First-principles data

Calculations on zincblende boron monophosphide (-2% uniaxial strain along [111]) with MACE-MPA-0 (machine-learned potential) yield a ΔE vs. the undeformed cell of 4.993 meV atom⁻¹ and a uniaxial stress (tension positive) of -6.914 GPa.
Calculations on LiF (lithium fluoride) with PBEsol yield a volume of 8.0 Å^3/atom. As measured, it has a volume of 8.17 Å³/atom (diffraction).
With r2SCAN, we obtain for ordered Zr₀.₇₅Hf₀.₂₅ in Pm-3m a bulk modulus K of 93 GPa.
With PBEsol, we obtain for ordered In₀.₅Sc₀.₅N in P3m1 a formation energy of -0.90 eV per atom.
Calculations on wurtzite magnesium monoxide in P6₃mc with PBE yield a computed smallest direct gap of 3.493 eV. As measured, MgO (Fm-3m) has a band gap of 7.67 eV (ground-state structure, not zinc-blende).
With PBEsol, we obtain for Heusler LiAg₂Sn a mean density of states in a window of roughly ±0.2 eV centred on E_F of 0.232 states/eV per atom, a Fermi-surface average of v_F of 12.00 10⁵ m/s, a Hill-averaged shear modulus G_H of 21.15 GPa, an isotropic Young's modulus in the Voigt–Reuss–Hill (VRH) scheme of 57.99 GPa, a C11 of 82.13 GPa and a C12 of 71.08 GPa.
Calculations on alpha-hafnium metal (at 4 GPa) with PBE yield a mean density of states in a window of roughly ±0.2 eV centred on E_F of 0.781 states/eV per atom, a Fermi-surface average of v_F of 3.614 10⁵ m/s, a free-carrier plasma energy averaged over all directions of 4.251 eV, a basal-plane Drude plasma energy ħω_p of 4.160 eV, a ħω_p,c of 4.427 eV and a bulk resistivity × MFP, directional mean of 13.60 10⁻¹⁶ Ω m².
With PET-OMat-S (machine-learned potential), we obtain for InAl₂P₃ in P3m1 an isotropic average of the lattice thermal conductivity tensor at 300 K of 31.08 W m-1 K-1, a lattice contribution to the thermal conductivity normal to the c axis at 300 K of 37.69 W m-1 K-1, a lattice thermal conductivity in the c direction at 300 K of 17.86 W m-1 K-1 and a mean phonon thermal conductivity κ_ph at 300 K, excluding phonon-isotope scattering of 31.15 W m-1 K-1.